DFT results

[HSE06@PBE] Sn₃GeSi₂N₈ (space group No. 6), -0.75% [010] uniaxial strain: calculated Eg^dir = 2.296 eV
[GGA-PBEsol] MoTe2, sheet, +1.2% uniaxial strain along a shortest lattice vector: CBM depth below vacuum = 3.80 eV
[GGA-PBE] Y2ScNbO7 (space group Cm), -1.2% biaxial strain in the (010) plane: atomic volume = 15.9 Å³ per atom
[GGA-PBEsol] ZrTiSb₂Br₂, 2D form (remark: doubtful): mean density of states in a window of roughly ±0.2 eV centred on EF = 0.649 states/eV per atom
[GW (G0W0@PBE)] Sc3In2GaN6 (space group R3): calculated electronic band gap = 2.20 eV
[rigid-ion Morse (force field)] Mn₂ZrSnO₆ (space group No. 146): atomic volume = 12.1 Å³ per atom
[GGA-PBEsol] NaAg₃I₄ (space group No. 215), biaxial ε∥ = -0.75%, (001) plane: orientationally averaged effective hole mass (harmonic average) = 0.521 m0, E_strained − E_unstrained = 0.197 meV/atom, mean in-plane stress (negative in compression) = -0.103 GPa
[WC] LaB₆ (space group No. 221), under an applied pressure of 4 GPa: atomic volume = 9.9 Å³ per atom; vs observed: LaB6 (Pm-3m) at ambient pressure: volume 10.26 Å³/atom (diffraction)
[PBE+D3(BJ)] ZrSSe (space group No. 12): GH = 26.32 GPa, Hill-averaged Young's modulus = 63.90 GPa
[BLYP] Co3NiGe4 (space group R3), +0.8% biaxial strain in the (0001) plane (remark: doubtful: the k-mesh, or the interpolation on it, may be too coarse): mean density of states in a window of roughly ±0.2 eV centred on EF = 0.474 states/eV per atom
[PET-OMat-S (machine-learned potential)] Hf₃Zr (space group No. 25), +2.4% (010) biaxial strain, out-of-plane dimension fixed (remark: without LO-TO splitting): highest phonon wavenumber at q = 0 (without LO–TO splitting) = 127 cm^-1
[r²SCAN] GaAl₃S₄ (space group No. 121), under an applied pressure of 2.5 GPa: mean density of states in a window of roughly ±0.2 eV centred on EF = 0.062 states/eV per atom
[rev-vdW-DF2] Ge₂SbAlTe₅ (space group No. 156): cell length a = 4.186 angstrom, unit-cell parameter c = 16.86 angstrom, mass per unit volume = 6.048 g/cm^3, mean distance to the closest neighbouring atom = 2.911 angstrom
[GGA-PBEsol] NbW3 (space group Cmmm), +3% biaxial strain in the (001) plane: atomic volume = 16.6 Å³ per atom
[r²SCAN] Al₄N₃P (space group No. 156) (remark: doubtful: it includes the strain energy of another functional's geometry): enthalpy of formation = -0.78 eV/atom
[RPBE] Hf₃Zr₂S₁₀, 2D form, uniaxially strained by +0.5% along a shortest lattice vector: calculated Eg^dir = 1.298 eV
[GGA-PBEsol] cubic PbZrO3 (space group Pm-3m): enthalpy of formation = -2.53 eV/atom
[DFT-LDA] InSnTe₂ (space group No. 123), biaxial ε∥ = +1%, (001) plane: mean density of states in a window of roughly ±0.2 eV centred on EF = 0.418 states/eV per atom, average Fermi velocity = 6.162 10⁵ m/s, E_strained − E_unstrained = 1.572 meV/atom, mean in-plane stress (negative in compression) = 1.132 GPa
[GGA-PBEsol] HfZr₃S₈ (space group No. 215): mass per unit volume = 4.921 g/cm^3, mean distance to the closest neighbouring atom = 2.520 angstrom, cell length a = 6.207 angstrom, d_avg (S site to first-shell neighbours) = 2.913 angstrom
[GGA-PBEsol] NaMnO2 (space group P2/c), -1.6% biaxial strain in the (010) plane: net magnetic moment μ = 0.00 μ_B/atom
[GGA-PBE] hexagonal Ni₂In (space group No. 194): atomic volume = 14.2 Å³ per atom; vs observed: volume 12.97 Å³/atom (diffraction)
[SevenNet-l3i5 (machine-learned potential)] CoNi₂SO₆ (space group No. 146): lowest q = 0 optical phonon frequency ν_opt (minus sign if imaginary) = 127.7 cm^-1
[SevenNet-0 (machine-learned potential)] Ge₃As₄ (space group No. 173): lowest q = 0 optical phonon frequency ν_opt (minus sign if imaginary) = 18.01 cm^-1
[GGA-PBE] HfSn₂GeO₈ (space group No. 8): calculated Eg^dir = 2.228 eV
[vdW-DF-cx] BiLiOS (space group No. 129): incompressibility = 72 GPa
[non-SCC DFTB (tight binding)] SiC (space group No. 194), +2% [11-20] uniaxial strain: lowest q = 0 optical phonon frequency ν_opt (minus sign if imaginary) = 441.1 cm^-1
[optB88-vdW] Al7As4Sb3 (space group R3m), +1% biaxial strain in the (0001) plane: average electron effective mass = 0.08 m0
[rev-vdW-DF2] h-BN (space group P63/mmc), started as P63/mmc: atomic volume = 8.9 Å³ per atom; vs observed: volume 9.04 Å³/atom (diffraction)
[MACE-MPA-0+D3(BJ) (machine-learned potential)] HfSi₂O₆ (space group No. 21), +2% [010] uniaxial strain: E_strained − E_unstrained = 1.482 meV/atom, uniaxial stress σ (positive in tension) = 1.462 GPa
[GGA-PBEsol] MnFe₂Al (space group No. 139), biaxial ε∥ = -0.75%, (100) plane: unit-cell parameter c = 5.545 angstrom, mass per unit volume = 7.423 g/cm^3, mean distance to the closest neighbouring atom = 2.404 angstrom, minimum distance from Al to its nearest neighbors = 2.406 angstrom, maximum distance from Al to its first-shell neighbors = 2.422 angstrom, strain perpendicular to the (100) plane = 0.382 %
[GGA-PBEsol] Sc₂GaIn₃N₆ (space group No. 8), -3% (100) biaxial strain, out-of-plane dimension fixed (remark: doubtful): orientationally averaged effective hole mass (harmonic average) = 0.468 m0
[RPBE] B2 CoHf (space group Pm-3m) (remark: doubtful: it includes the strain energy of another functional's geometry): enthalpy of formation = -0.36 eV/atom; vs observed: formation enthalpy -85.7 kJ/mol (by direct synthesis calorimetry)